First-principles data

- La2Br4ICl (Amm2), at 2 GPa: DFT-r2SCAN distance from Cl to its farthest first-shell neighbor 2.841 Å, volumetric strain -10.65 %
- K2NiF4-type Ca2SiO4: DFT-HSE06 volume per atom 10.6 A^3/atom [lab value: Ca2SiO4 (P21/c): volume 14.02 Å³/atom (298 K, diffraction)]